Calculated properties

compound, space group, system, functional, remark, result, measured
C2 Nb1 Ta1, No. 187, -, PBE, -, volume 13.2 Å³/atom, -
Nb2 O8 V1 W1, No. 12, +0.8% biaxial strain in the (100) plane, MACE-MPA-0 (machine-learned potential), not the ground state; doubtful: it relaxed to a cell whose proportions differ from the given one's by over 8%, strain-induced change in total energy 0.867 meV per atom; average of the two in-plane principal stresses (tension taken as positive) 1.447 GPa, -
Mg3 Sb1, No. 221, -, PET-OMAD-S (machine-learned potential), -, E_f -0.21 eV/atom, -
B1 Ga2 In1 N4, No. 8, -, LAK, -, directional harmonic mean hole mass ⟨1/m_h*⟩⁻¹ 0.523 mₑ, -
NaLaZr2O6, Fm-3m, -, PBE0@PBE, -, theoretical lowest direct bandgap 5.421 eV, -
B1 Ni1, No. 62, -, PBE, -, average nearest-neighbour interatomic distance 1.954 Å; lattice parameter a 5.507 Å; b lattice parameter 2.975 Å; lattice constant c 3.965 Å; average nearest-neighbor distance at the 7-coordinate Ni site 2.161 Å, -
As1 In2 Sb1, No. 115, at 6 GPa, PBE, -, theoretical band gap 0.00 eV, "InAs0.50Sb0.50 (alloy, zinc blende, F-43m): band gap 0.11 eV (film, 5 K, magneto-infrared transmission)"
Ag3 Pd1, No. 187, -, r²SCAN+rVV10, -, elastic constant C13 83.88 GPa; elastic constant C33 210.2 GPa; elastic constant C44 30.42 GPa; isotropic Poisson ratio (VRH) 0.357; longitudinal sound velocity v_l (polycrystalline) 4.111 km/s; transverse sound velocity v_t of the polycrystalline aggregate 1.936 km/s, -
rutile SnO2, No. 136, -, r²SCAN+D3(BJ)-ATM, -, bulk modulus K 211 GPa, "bulk modulus 212.3 GPa (single crystal, 298 K, ultrasonic pulse superposition)"
CdZn3Se2Te2, Pm, -1.2% biaxial strain in the (001) plane, Stillinger-Weber (force field), -, volume 26.3 Å³/atom, -
Fe4 Mn1, No. 69, -, PBEsol, -, volume 10.8 Å³/atom, -
Mo1 S1 Se3 W1, No. 156, +1% uniaxial strain along [11-20], GFN1-xTB (tight binding), -, volume 18.9 Å³/atom, -
Mg4 S2 Se1 Te1, No. 156, -, PBE, -, softest optical mode frequency at q = 0 (negative if unstable) 37.69 cm-1; average electronic part of the relative permittivity 4.663; long-wavelength index of refraction (isotropic average) 2.159, -
Ge1 O8 Sn3, No. 25, -, SevenNet-l3i5 (machine-learned potential), -, energy relative to the ordered Immm structure 6.373 meV per atom, -
Ge1 Pt4 Si3, No. 6, -, PBEsol, -, crystal density 12.78 g/cm3; average nearest-neighbour interatomic distance 2.431 Å; lattice parameter a 5.628 Å; b lattice parameter 3.623 Å; lattice constant c 5.971 Å; lattice angle β of the conventional cell 90.17 degrees, -
4H-ZnS, -, -, r²SCAN, -, theoretical lowest direct bandgap 2.770 eV, band gap 3.85 eV (4H)
Ca4 Mn3 O10, No. 139, -, PBE+U, -, lattice parameter a 3.785 Å; lattice constant c 26.83 Å, -
S8 Sn3 Zr1, No. 166, -0.75% biaxial strain in the (0001) plane, PBEsol, -, theoretical lowest direct bandgap 0.611 eV, -
As1 Fe2 Li2 P1, No. 99, -1.5% uniaxial strain along [001], PBEsol, -, lattice parameter a 3.715 Å; lattice constant c 5.892 Å; crystal density 4.728 g/cm3; average nearest-neighbour interatomic distance 2.352 Å; shortest bond length from P to its first coordination sphere 2.194 Å; distance from P to its farthest first-shell neighbor 2.194 Å, -
2H-WSe2, P63/mmc, -, PBE+D3(BJ), -, softest optical mode frequency at q = 0 (negative if unstable) 26.55 cm-1; average electronic part of the relative permittivity 13.09; long-wavelength index of refraction (isotropic average) 3.618, refractive index 4.5
TiPd2Zn, P4/mmm, +3% biaxial strain in the (001) plane, PBEsol, -, theoretical band gap 0.00 eV, -
Sr2RuSnO6, C2/m, +1% uniaxial strain along [100], PBEsol, -, distance from Sn to its farthest first-shell neighbor 2.067 Å; average strain perpendicular to the loading direction -0.320 %, -
Al2 Ga1 In2 P5, No. 8, -, PBE, -, electron effective mass m* 0.12 mₑ, -
C2 Ge1 Si2, No. 160, at 1.5 GPa, GFN1-xTB (tight binding), doubtful: it relaxed to a cell whose proportions differ from the given one's by over 8%, electronic density of states near the Fermi level (within about 0.2 eV) 0.323 states/eV per atom, -
O4 Si1 Ti1, No. 4, -, PBEsol, -, average nearest-neighbor distance at the 4-coordinate Ti site 1.795 Å, -
TaW2HfSe8, P-6m2, -, LDA, -, theoretical band gap 0.00 eV, -
Bi1 Nb1 O4, No. 115, -, WC, -, directional harmonic mean hole mass ⟨1/m_h*⟩⁻¹ 0.636 mₑ, -
Ga2 N1 P1, No. 160, -, PBEsol+D3(BJ), doubtful: it includes the strain energy of another functional's geometry, E_f -0.20 eV/atom, -
Fe1 I1 P1, No. 31, -, PBEsol, -, softest optical mode frequency at q = 0 (negative if unstable) 116.8 cm-1, -
C8 Si5 Ti3, No. 81, -, r²SCAN, -, crystal density 3.468 g/cm3; average nearest-neighbour interatomic distance 1.919 Å; lattice parameter a 4.512 Å; lattice constant c 8.938 Å; average nearest-neighbor distance at the 4-coordinate Ti site 2.031 Å, -
Lu1 Se1, No. 225, on the lattice of LuS, PBE+D3(BJ), -, electronic density of states near the Fermi level (within about 0.2 eV) 0.378 states/eV per atom; Fermi-surface average of v_F 10.52 10⁵ m/s, -
F3 In4 N3, No. 5, -, PBEsol, doubtful, electronic density of states near the Fermi level (within about 0.2 eV) 0.012 states/eV per atom, -